formula  symmetry  case  functional  remark  result  lab value
AuCu3-type Pd₃Y  -  -  r2SCAN  -  lattice parameter along the a axis 4.100 Å; density 9.834 g/cc; average nearest-neighbor distance ⟨dNN⟩ 2.899 Å  a = 4.061 Å (diffraction)
AgAuHf  I4mm  -  PBEsol  -  lattice parameter along the a axis 3.510 Å; unit-cell edge length c 8.726 Å; density 14.93 g/cc; average nearest-neighbor distance ⟨dNN⟩ 2.856 Å  -
Lu3IrO  R-3c  -  r2SCAN  -  lattice parameter along the a axis 6.465 Å; unit-cell edge length c 15.49 Å; density 13.03 g/cc; average nearest-neighbor distance ⟨dNN⟩ 2.404 Å  -
Co₂Ti₅  C2/c  external pressure of 10 GPa  r2SCAN  doubtful: the cell's symmetry or starting geometry may have kept it from a lower structure  lattice parameter along the a axis 13.24 Å; cell length b 5.552 Å; unit-cell edge length c 5.396 Å; density 5.983 g/cc; average nearest-neighbor distance ⟨dNN⟩ 2.280 Å; distance from titanium to the closest atom in its first coordination shell 2.172 Å  -
C₁₂H₂₈NiP₂Se₄  P2₁/c  -  r²SCAN+rVV10  -  lattice parameter along the a axis 9.223 Å; cell length b 10.70 Å; unit-cell edge length c 12.68 Å; density 2.052 g/cc; average nearest-neighbor distance ⟨dNN⟩ 1.243 Å; interaxial angle β in the conventional cell 128.0 deg  a = 9.287 Å (single crystal, 100 K, single-crystal X-ray diffraction, on the paper's own axes)
Mn₄NiTa₅  P4/mmm  +1% equibiaxial strain in (001)  r2SCAN  -  lattice parameter along the a axis 3.082 Å; unit-cell edge length c 15.06 Å; density 13.73 g/cc; average nearest-neighbor distance ⟨dNN⟩ 2.642 Å; distance from tantalum to the closest atom in its first coordination shell 2.628 Å; longest center-to-vertex distance in the Ta coordination polyhedron 2.662 Å  -
In2Ga2PSb3  P4mm  -  PBEsol  -  lattice parameter along the a axis 3.884 Å; unit-cell edge length c 13.16 Å; density 6.401 g/cc; average nearest-neighbor distance ⟨dNN⟩ 2.732 Å  -
C₁₄H₁₂CoN₂O₁₀  P-1  external pressure of 2 GPa  r²SCAN+rVV10  -  lattice parameter along the a axis 4.801 Å; cell length b 6.219 Å; unit-cell edge length c 11.78 Å; density 2.169 g/cc; average nearest-neighbor distance ⟨dNN⟩ 1.169 Å; distance from cobalt to the closest atom in its first coordination shell 2.065 Å  -
S₃Sc₂  Fddd  -  HSE06  -  lattice parameter along the a axis 7.417 Å; cell length b 10.41 Å; unit-cell edge length c 22.09 Å; density 2.898 g/cc; average nearest-neighbor distance ⟨dNN⟩ 2.554 Å; distance from scandium to the closest atom in its first coordination shell 2.551 Å  density = 2.91 g/cm³ (orthorhombic, 298 K)
InBr3  -  sheet  HSE06  -  lattice parameter along the a axis 6.846 Å; average nearest-neighbor distance ⟨dNN⟩ 2.694 Å; thickness between the outermost atoms 3.098 Å  -
Co₃Pd  P-6m2  ferromagnetically ordered  PBEsol  -  lattice parameter along the a axis 2.571 Å; unit-cell edge length c 8.155 Å; density 10.08 g/cc; average nearest-neighbor distance ⟨dNN⟩ 2.460 Å  -
Ca2Ni2Cu  Immm  -  PBEsol  -  lattice parameter along the a axis 4.157 Å; cell length b 4.991 Å; unit-cell edge length c 8.563 Å; density 4.881 g/cc; average nearest-neighbor distance ⟨dNN⟩ 2.618 Å  -